Within HSE06+D3, AgCu₂PSe₄ in I4̄2m is found to have a magnetization M of 0.0 Bohr magnetons per atom.
Within r2SCAN+rVV10, PbIn₄Te₃ in I4/mcm is found to have a bulk modulus K of 33 GPa.
Ca3V2O8 in P21/c was studied in HSE06 hybrid DFT, where its enthalpy of formation equals -2.9 eV atom⁻¹. Measurements on Ca3V2O8 (R3c) find a formation enthalpy of -3777.9 kJ/mol (298 K).
Within r2SCAN meta-GGA, ScAl3Ti4O12 in R3 is found to have an atomic volume of 10 Å^3/atom.
Within r2SCAN meta-GGA, Ba₄ZrAs₄ in P2₁/c is found to have a shear modulus of elasticity of 13 GPa and an E of 35 GPa.
CuAuSiTe3 in Cc (temperature: 300) was studied in Boltzmann equation in PET-MAD, on a structure that the potential relaxed and DFT didn't, where its relative coherence contribution to the lattice thermal conductivity at room temperature (BTE, machine-learned potential) equals 25.26 %, its 4ph share of the total scattering rate of heat-carrying phonons at room temperature (phonon BTE with an ML potential) equals 21.6 %, its Λ50 at room temperature (phonon BTE, MLIP) equals 18.6 nm, its κL along a at room temperature (MLIP, BTE) equals 0.32 W/m·K, its phononic thermal conductivity κph parallel to the crystallographic b axis at room temperature from the BTE with a machine learning potential (MLP) equals 0.42 W/m·K and its lattice thermal conductivity along [001] at room temperature obtained by solving the BTE with MLIP force constants equals 0.40 W/m·K.
Within r2SCAN meta-GGA, SrGa₂Al₃TaO₁₁ in P6₃mc is found to have an atomic volume of 10 Å^3/atom.
InTe in P63/mmc was studied in r2SCAN+rVV10, where its atomic volume equals 36 Å^3/atom. Measurements on InTe (Fm-3m) find a volume of 29.22 Å³/atom (diffraction).
Within r2SCAN meta-GGA, SmNiBC in P4/nmm (remark: 4f moments left out) is found to have a magnetization M of 0.0 Bohr magnetons per atom.
YNiCu₄ in P6̄m2 was studied in r2SCAN meta-GGA, where its theoretical energy gap equals 0.0 eV.
Within r2SCAN+rVV10, V₅SbO₁₅ in P4/n (remark: without LO-TO splitting) is found to have a maximum zone-center phonon frequency (no LO-TO splitting) of 1011 cm-1.
antimony phosphide (SbP) in R3m was studied in r2SCAN+rVV10, where its crystal density equals 5.47 g cm⁻³, its cohesion energy equals 3.09 eV atom⁻¹ and its density of states at the Fermi level equals 0.076 per eV per atom.
Within Boltzmann equation in the hybrid HSE06, Ga₄TiO₈ in C2/m is found to have a wave-like tunneling fraction of κL at room temperature from the Boltzmann transport equation with HSE06 of 5.05 %, a HSE06 anisotropy ratio (max/min) of the lattice thermal conductivity at room temperature of 3.3, a lowest principal lattice thermal conductivity κ_lat at room temperature with the HSE06 hybrid functional of 5.27 W/m·K, a mean fractional phonon linewidth ⟨Γ/ω⟩ at room temperature from HSE06 of 2.4 % and a direction-averaged lattice thermal conductivity κ_lat at room temperature from the HSE06 phonon BTE of 10.19 W/m·K.
Within r2SCAN meta-GGA, TlInSeS in R3m is found to have an enthalpy of formation of -0.7 eV atom⁻¹.
3R-CuRhO₂ was studied in r2SCAN+rVV10, where its crystal density equals 7.11 g cm⁻³, its signed distance to the hull of all other phases (positive above) equals -25 meV per atom and its cohesion energy equals 4.72 eV atom⁻¹.
Within HSE06 hybrid DFT, SrCd(CN2)2 in R-3m is found to have an atomic volume of 15 Å^3/atom.
Zr₃O₄ in Pmm2 was studied in r2SCAN meta-GGA, where its crystal density equals 6.64 g cm⁻³, its cohesion energy equals 7.25 eV atom⁻¹ and its density of states at the Fermi level equals 0.061 per eV per atom.
The (10-14) surface of MgScS2 in R-3m was studied in r2SCAN meta-GGA, where its vacuum work function equals 2.5 eV.
AgAl₃As₂Se₂ in P4̄m2 was studied in evGW0 from r2SCAN, where its minimum direct band gap (evGW0) equals 2.56 eV.
The (1 0 1) surface of Cs₂MgHfO₄ in I4̄ was studied in r2SCAN meta-GGA (remark: perhaps lowered by a distortion), where its surface formation energy equals 0.6 J/m².
LiLa2O2(AsO4) in P2/c was studied in HSE06 hybrid DFT, where its theoretical direct band gap equals 5.78 eV.
Within anisotropic Eliashberg theory in PBEsol, CaCu₂Si₂ in I4/mmm is found to have a Tc obtained by solving the anisotropic Eliashberg equations of 0.0 K.
double perovskite Ba₂YSbO₆ was studied in r2SCAN meta-GGA, where its shear modulus of elasticity equals 86 GPa and its E equals 216 GPa.
Within HSEsol, MgAl₄Te₇ in C2 (remark: without LO-TO splitting) is found to have a maximum zone-center phonon frequency (no LO-TO splitting) of 347 cm-1.